Simulation summary

## Sc5Bi2As2 (Cmce, no. 64)
r²SCAN results
average partial charge on scandium by Bader partitioning: 1.46 e
average partial charge on bismuth by Bader partitioning: -1.69 e
average partial charge on arsenic by Bader partitioning: -1.96 e

## ScPdSn (P-62m, no. 189)
r²SCAN results
Sn 5p electron count per atom (filled states): 3.0
band center ε_5p − EF of occupied Sn states: -3.30 eV

## La3Pd2AgIn3 (P-62m)
r²SCAN results
real part of the dielectric function at 633 nm: -1.6
imaginary permittivity ε″ at 633 nm: 21

## FeVO4 (Cmcm, no. 63)
r2SCAN+U results
bulk elastic modulus: 101 GPa
experiment: FeVO4 (P2/c): bulk modulus 174 GPa (high-pressure powder XRD)

## MgMnP2O7 (C2)
r2SCAN+U results
pressure derivative of the band gap: 5.3 meV/GPa
calculated bandgap volume deformation potential αV: -0.66 eV
calculated volume deformation potential of the minimum direct band gap: -0.67 eV
log-log slope of magnetic moment versus volume: 0.02
bulk modulus B: 124 GPa

## RhIr2B2 (P21/m, no. 11)
r²SCAN results
imaginary part of the interband dielectric function at 0.5 eV: 63
imaginary part of the interband dielectric function at 0.75 eV: 53
imaginary part of the interband dielectric function at 1 eV: 37
imaginary part of the interband dielectric function at 1.25 eV: 27
imaginary part of the interband dielectric function at 1.5 eV: 24
imaginary part of the interband dielectric function at 2 eV: 19

## Ta4Nb3 (R-3m, no. 166)
r²SCAN results
shear modulus: 54.0 GPa
tensile modulus: 148 GPa
transverse contraction ratio: 0.37
density ρ: 13.2 g/cc
bulk modulus B: 191 GPa
A^U: 0.02

## Pd2Cu5Al (Pbam, no. 55)
r²SCAN results
Pd–Al nearest-neighbor distance: 2.52 Å
minimum Cu–Cu interatomic distance: 2.57 Å

## Rb2PaOs3O12 (C2)
r²SCAN results
density of states at the Fermi level: 0.30 per eV per atom

## Sc3BO6 (Cmc21, no. 36)
r²SCAN results
Sc 3d electron count per atom (filled states): 1.2
Sc 3d-band center vs. VBM (occupied states): -2.80 eV
B 2p electron count per atom (filled states): 1.0
B 2p-band center vs. VBM (occupied states): -4.84 eV
O 2p electron count per atom (filled states): 5.0
O 2p-band center vs. VBM (occupied states): -2.50 eV

## CsPaV2O7 (P4/mmm)
HSE06 results
calculated minimum direct band gap: 2.19 eV
calculated band gap with SOC: 2.09 eV

## YPt3Ga4 (P4/mmm, no. 123)
r²SCAN results
abs. cross section per particle volume (small sphere in water, 400–700 nm): 26 μm²/μm³
abs. cross section per particle volume (small sphere in water, 700–1350 nm): 3.5 μm²/μm³

## Mg6Sn2N (Fm-3m, no. 225)
r²SCAN results
shear modulus: 32.9 GPa
tensile modulus: 83.2 GPa
transverse contraction ratio: 0.26
density ρ: 3.85 g/cc
bulk modulus B: 58.7 GPa
A^U: 0.39

## Sc2Ru3Ga5 (C2/c)
r²SCAN results
scandium 3d density of states at the Fermi energy per eV per scandium atom: 0.51
ruthenium 4d density of states at the Fermi energy per eV per ruthenium atom: 0.66
gallium 4s density of states at the Fermi energy per eV per gallium atom: 0.037
gallium 4p density of states at the Fermi energy per eV per gallium atom: 0.22

## LaMn4Si2 (P42/mnm)
r²SCAN results
calculated band-gap energy: 0.00 eV

## Na2UBr6 (P-3m1, no. 164)
r2SCAN+U results
net spin moment: 0.22 Bohr magnetons per atom